First-principles data

At the GGA-PBEsol level, B2 TiRu shows a V/N of 14.1 A^3/atom. Experiment gives it a volume of 14.42 Å³/atom (diffraction).
At the GGA-PBEsol level, AlInF4 in C2/c shows an electron effective mass m* of 0.77 m_e.